Simulation summary

compound; symmetry; measured; theory; result
Th2S3-type titanium(III) oxide; -; -; r2SCAN+U; calculated least direct gap 0.56 eV
CsTlCl3 (cesium thallium trichloride); Fm-3m, no. 225; -; r2SCAN+rVV10; calculated least direct gap 1.68 eV
BaSiB2O6; P21/c; -; r²SCAN; calculated least direct gap 6.01 eV
Bi2OS2; P4/nmm; optical gap 0.99 eV (from a Tauc plot that assumes a direct transition, at an unstated temperature, by diffuse reflectance, on a powder); PBE; calculated least direct gap 0.96 eV
Li2BeO2; P21/c, no. 14; -; HSE06; calculated least direct gap 7.56 eV
Ba2BeWO6; R3m, no. 160; -; PBE0; "calculated least direct gap 5.77 eV; density 6.66 g/cm³"
Eu2AlTaO6; Fm-3m, no. 225; -; HSE06; "calculated least direct gap 2.12 eV; density 8.56 g/cm³"
Na2NiTiO4; Pmma, no. 51; -; r²SCAN; calculated least direct gap 1.66 eV
Li3CuO2; P42/mcm, no. 132; -; r2SCANh; "calculated least direct gap 3.12 eV; density 3.52 g/cm³; energy above competing phases 33 meV/atom"
Mg2IrH5; Cmcm, no. 63; -; HSE06; calculated least direct gap 1.13 eV
LiPbLuF6; P-6; -; PBE0; "calculated least direct gap 6.29 eV; calculated band gap with spin-orbit coupling 5.94 eV; density 7.17 g/cm³; energy above competing phases 85 meV/atom"
SrSiH6; C2/c, no. 15; -; PBE; calculated least direct gap 2.50 eV